SevenNet-l3i5+D3(BJ) (machine-learned potential) run on In4AlPAs4 (Cm, no. 8) finished: lowest optical-branch frequency at the BZ center (negative for an imaginary mode) = 49.17 cm⁻¹
DFT (r2SCAN) run on Sc5Ag4Zn (P4/mmm, no. 123), uniaxial strain ∥ [110]: -3% finished: ⟨ε⊥⟩ = 0.991 %
r2SCAN+rVV10 run on NbW3S7Se (P3m1, no. 156) (remark: doubtful: it includes the strain energy of another functional's geometry) finished: formation enthalpy = -0.99 eV/atom
TPSS run on CaAgS2 (P4/mmm, no. 123) finished: DOS within ~0.2 eV of EF = 0.350 states/eV per atom, ⟨vF⟩ = 6.247 10⁵ m/s
r2SCAN+D3(BJ) run on chlorothiazide form I (C7H6ClN3O4S2) (remark: doubtful: the cell isn't fully relaxed) finished: calculated energy band gap = 3.71 eV
SevenNet-l3i5 (machine-learned potential) run on PbCd2ZnSe4 (Pm, no. 6) finished: lowest optical-branch frequency at the BZ center (negative for an imaginary mode) = 20.85 cm⁻¹
DFT (LDA) run on La3Sn4Ge2 (C2/m, no. 12) finished: DOS within ~0.2 eV of EF = 0.490 states/eV per atom
SevenNet-l3i5 (machine-learned potential) run on CsRb3Cd4O2S4 (P1) finished: bulk modulus B0 = 23 GPa
DFT (r2SCAN) run on In3GaAl2Sb6 (Cm, no. 8), Cm chemical order, 67% hetero-pairs finished: hole effective mass (harmonic mean over directions) = 0.092 mₑ, relative energy E_rel (reference: Pm ordering) = 0.283 meV/atom
r2SCAN+D3(BJ) run on C12H12Br2Cl2CuN2 (P-1, no. 2) finished: V/N = 11.9 Å3/atom; vs expt.: volume = 12.40 Å³/atom (111 K, diffraction)
hybrid DFT (HSE06) run on In5AlP5As (P3m1, no. 156), at the lattice parameters of Ga5AlP5As finished: calculated direct band gap = 1.919 eV
hybrid DFT (HSE06) run on LaSn2TaO6 (Fm-3m, no. 225) finished: calculated energy band gap = 2.28 eV
SOGGA11 run on Cr5NiTe8 (P2/m, no. 10), under biaxial strain of -1.5% in the (001) plane finished: total magnetic moment per atom = 1.00 μB/atom
hybrid DFT (HSE06) run on MgHg4S5 (P3m1, no. 156), uniaxial strain ∥ [1-100]: -1% finished: calculated direct band gap = 0.729 eV
DFT (r2SCAN) run on IrCo3 (Imm2, no. 44), under biaxial strain of -1.6% in the (001) plane finished: total magnetic moment per atom = 1.40 μB/atom
hybrid DFT (HSE06) run on Cs2CaCu2S4 (C2/m) finished: V/N = 26.5 Å3/atom
DFT (LDA) run on AuGaSeTe (P-6m2, no. 187) finished: V/N = 26.8 Å3/atom
r2SCAN+rVV10 run on BaAl2ZrO6 (P2_1/c, no. 14), at 2.5 GPa (remark: doubtful) finished: conduction-band effective mass = 0.92 mₑ
PET-OMAD-S+D3(BJ) (machine-learned potential) run on Bi4Se7S (Cm, no. 8) finished: V/N = 24.6 Å3/atom
r2SCAN+D4 run on In4Al2N3As3 (P3m1, no. 156), at 6 GPa finished: DOS within ~0.4 eV of EF = 0.100 states/eV per atom
TM run on RhCu5 (Amm2, no. 38) (remark: doubtful: it includes the strain energy of another functional's geometry) finished: formation enthalpy = 0.05 eV/atom
PET-OMat-S (machine-learned potential) run on Co15AgSn4 (P4/mmm, no. 123) finished: lowest optical-branch frequency at the BZ center (negative for an imaginary mode) = 46.02 cm⁻¹
DFT-PBEsol run on Ni2AgCuAl6 (P3m1, no. 156) finished: formation enthalpy = -0.36 eV/atom
MACE-MPA-0 (machine-learned potential) run on CoPt12Li3 (P4/mmm, no. 123) finished: formation enthalpy = -0.33 eV/atom
r2SCAN-L run on Ti4CrC2N3 (R3m, no. 160) finished: DOS within ~0.2 eV of EF = 0.242 states/eV per atom, near-EF spin polarization = -25.70 %, maximum site-projected spin moment = 2.368 μ_B
DFT (r2SCAN) run on CrCo7 (P-6m2) (remark: doubtful; without LO-TO splitting) finished: highest phonon wavenumber at q = 0 (without LO–TO splitting) = 288 cm⁻¹
TM run on HfZr2NbTe8 (P2/m, no. 10) (remark: doubtful: it includes the strain energy of another functional's geometry) finished: formation enthalpy = -0.79 eV/atom
GLLB-SC run on calcite-type indium borate, uniaxial strain ∥ [1-100]: -1% (remark: doubtful) finished: hole effective mass (harmonic mean over directions) = 1.800 mₑ
DFT-PBEsol run on MnFeZrGe2 (I-4m2, no. 119), under biaxial strain of +3% in the (110) plane finished: lattice parameter a = 3.766 angstrom, length of lattice vector c = 10.85 angstrom, crystal density = 7.502 g cm⁻³, mean distance to the closest neighbouring atom = 2.488 angstrom, shortest Fe–neighbor distance in the first coordination shell = 2.391 angstrom, longest Fe–X distance (X = first-shell neighbor) = 2.727 angstrom
MACE-MPA-0 (machine-learned potential) run on KRuO3 (R-3), +4.5% biaxial strain in the (0001) plane finished: V/N = 16.0 Å3/atom
LDA (VWN) run on Au7Co (Fm-3m, no. 225), at the lattice parameters of Ir7Co finished: total magnetic moment per atom = 0.14 μB/atom
DFT-PBEsol run on Pt3O4 (platinum(II,IV) oxide) (Pm-3n, no. 223), uniaxial strain ∥ [001]: -0.5% finished: strain energy Es = 0.223 meV/atom, σ_uniaxial (tensile > 0) = -1.025 GPa